Computed values

At the PET-OMat-S (machine-learned potential) level, Ni2TaZrSi4 (P4mm) shows an atomic volume of 14.5 Å3/atom.
According to PET-OMat-S (machine-learned potential), CoAu2Ni2 (I4mm) has an atomic volume of 13.7 Å3/atom.
At the PBEsol level, ordered Cs1.5Rb0.5KBi (P3m1) shows an atomic volume of 50.4 Å3/atom.
Experimentally, C6H6S6 (P21/c) at ambient pressure has a volume of 13.81 Å³/atom (293 K, diffraction). At the MACE-MPA-0+D3(BJ) (machine-learned potential) level, C6H6S6 (P21/c) (at 6 GPa) shows an atomic volume of 11.3 Å3/atom.
At the MEAM (force field) level, Ni2Fe5Mn (I4/mmm) shows an atomic volume of 11.7 Å3/atom.
According to AM05, Cu6PtNb2Ti (P4mm) has an atomic volume of 13.4 Å3/atom.
In experiments on Rh3CeB (Pm-3m), the volume is 14.56 Å³/atom (diffraction). According to LDA, perovskite-type Rh3CeB has an atomic volume of 14.4 Å3/atom.
At the EAM (force field) level, Ni5Mo (P-62m) (at 15 GPa) shows an atomic volume of 10.7 Å3/atom.
At the PET-OMat-S+D3(BJ) (machine-learned potential) level, KC2N2I (C2/m) shows an atomic volume of 24.4 Å3/atom.
According to HSE06, dimagnesium titanate (Imma) has an atomic volume of 10.7 Å3/atom.
At the HSE06 level, In3Ni5 (Cmmm) (-1.6% isotropic strain within the (010) plane) shows an atomic volume of 13.8 Å3/atom.
Measurements on unstrained SnBa3O (Pm-3m) find a volume of 32.34 Å³/atom (diffraction). According to MACE-MPA-0 (machine-learned potential), antiperovskite SnBa3O (Pm-3m) (+3.6% isotropic strain within the (110) plane) has an atomic volume of 34.8 Å3/atom.
According to PBEsol, K6OSe2 (P-3m1) has an atomic volume of 28.0 Å3/atom.
At the BEEF-vdW level, AgMg2Sr (Cmcm) shows an atomic volume of 27.8 Å3/atom.
According to PBEsol, ZnBe2BaB2O6F2 (P-3) (at 2 GPa) has an atomic volume of 9.7 Å3/atom.
At the r2SCAN+D3(BJ) level, VSe5 (Cmcm) (spins alternating (001) planes) shows an atomic volume of 23.7 Å3/atom.
According to r2SCAN, ScTe2 (Immm) (uniaxial [010] strain of +1.5%) has an atomic volume of 27.8 Å3/atom.
According to r2SCAN, RuNiCo6Rh4 (P-1) (remark: doubtful) has an atomic volume of 12.3 Å3/atom.
According to HSE06+D3(BJ), C3H5F5NNb (Pna21) has an atomic volume of 13.2 Å3/atom.
According to PET-MAD-S 1.6 (machine-learned potential), Cd4Sr3Si2 (C2/m) has an atomic volume of 27.5 Å3/atom.
At the r2SCAN+D3(BJ) level, AlGa3Te3Se (Cm) (-1% biaxial strain in the (001) plane) shows an atomic volume of 28.5 Å3/atom.
When Bi3S3O2 (I4/mmm) at ambient pressure is measured, the volume is 20.31 Å³/atom (diffraction). According to PET-OMAD-S+D3(BJ) (machine-learned potential), Bi3S3O2 (I4/mmm) (at 1 GPa) has an atomic volume of 19.3 Å3/atom.
At the PBEsol level, GaIn2As3 (C2/m) (+1% isotropic strain within the (001) plane) shows an atomic volume of 22.1 Å3/atom.
According to r2SCAN+D3(BJ)+SOC, W5Nb4 (I4/mmm) (uniaxial [110] strain of +3.6%) has an atomic volume of 16.7 Å3/atom.
At the PBEsol level, ordered Hg0.5Zn0.5S0.5Se0.5 (R3m) shows an atomic volume of 23.9 Å3/atom.
When unstrained NiLaO3 (R-3c) is measured, the volume is 11.30 Å³/atom (diffraction). According to PBEsol, rhombohedral NiLaO3 (+1.5% isotropic strain within the (0001) plane) has an atomic volume of 11.1 Å3/atom.
At the PBEsol level, SnGe4Si7 (P3m1) shows an atomic volume of 22.0 Å3/atom.
According to r2SCAN, Zn4IrMn (C2/m) (uniaxial [100] strain of +1%) has an atomic volume of 13.8 Å3/atom.
According to r2SCAN+SOC, Li5La (F-43m) has an atomic volume of 23.6 Å3/atom.
According to PET-MAD-S 1.6 (machine-learned potential), Zr6PdSe2 (P-62m) (at 5 GPa) has an atomic volume of 19.4 Å3/atom.
At the WC level, PbLa (Pm-3m) shows an atomic volume of 31.1 Å3/atom.
According to r2SCAN, ZnAuPt2Ba4 (P-6m2) (+2.4% isotropic strain within the (11-20) plane) has an atomic volume of 40.6 Å3/atom.